## InS2Tl [R-3m]
DFT-HSE06 results
computed bandgap energy: 1.29 eV
measured: InS2Tl (C2/c): band gap 2.2 eV (indirect)

## MgGeP2 [P-4m2]
G0W0 with spin-orbit coupling results
computed bandgap energy: 1.26 eV
measured: MgGeP2 (sphalerite, F-43m): band gap 2.0 eV

## BrHgS2Sb [C2/m]
HSE06+D3 results
computed bandgap energy: 1.97 eV

## alpha-AlAsO4
DD-r2SCANH with spin-orbit coupling results
computed bandgap energy: 8.83 eV

## Ti2NbO2N3 [Cmc21]
DD-r2SCANH with spin-orbit coupling results
computed bandgap energy: 1.77 eV

## BaF5Hg2Na [I4/mcm]
DFT-HSE06 results
computed bandgap energy: 2.40 eV

## Na2SiTe4Tl2 [Ibam]
r2SCAN+rVV10 results
computed bandgap energy: 0.96 eV

## CrCu2GaO4 [P-3m1]
DFT-HSE06 results
computed bandgap energy: 2.89 eV
measured: CuGa0.5Cr0.5O2 (alloy, rhombohedral delafossite, R-3m): optical gap 3.13 eV (film, 300 K, UV-Vis transmittance)

## RbAuCl3 [C2/m]
DFT-HSE06 results
computed bandgap energy: 1.14 eV

## Cs2I6Zr [Fm-3m]
DFT-HSE06 results
computed bandgap energy: 2.61 eV

## F3Y [P6_3/m]
DFT-HSE06 results
computed bandgap energy: 10.43 eV

## Cs2PtSe2 [Immm]
DD-r2SCANH with spin-orbit coupling results
computed bandgap energy: 2.42 eV